We ran PBE on Lu2O3 [Pmma] and found that its net magnetic moment μ is 0.00 μB/atom. When VCuBr4 [Cmcm] is calculated with r2SCAN+U+rVV10 (remark: the magnetic order is undecided), the net magnetic moment μ is 0.33 μB/atom. When CdI2-type iron dibromide [P-3m1] is calculated with PBE, the net magnetic moment μ is 0.00 μB/atom. When FeBr2 (P-3m1) is measured, the saturation moment per atom is 1.416 μB (in a saturating field, 4.2 K, magnetization above the metamagnetic transition at 3.15 T). We ran HSE06 on Li2ZnB2O5 [P21] and found that its net magnetic moment μ is 0.00 μB/atom. When RhTeI [F-43m] is calculated with r2SCAN+D4, the net magnetic moment μ is 0.00 μB/atom. We ran PBE on AlTi2Si [I4/mmm] and found that its net magnetic moment μ is 0.00 μB/atom. We ran r2SCAN+rVV10 on RbCsO [F-43m] and found that its net magnetic moment μ is 0.00 μB/atom. We ran r²SCAN on CsFeO(SO4) [P21] and found that its net magnetic moment μ is 0.00 μB/atom. When TiSc2B5C [Amm2] is calculated with r2SCAN+rVV10, the net magnetic moment μ is 0.00 μB/atom. When VMnCsO4 [I-4] is calculated with r2SCAN+U, the net magnetic moment μ is 0.00 μB/atom. When EuPo [Fm-3m] is calculated with r2SCAN+rVV10, the net magnetic moment μ is 3.50 μB/atom. When Sr2TaN3 [C2/c] is calculated with r²SCAN, the net magnetic moment μ is 0.00 μB/atom.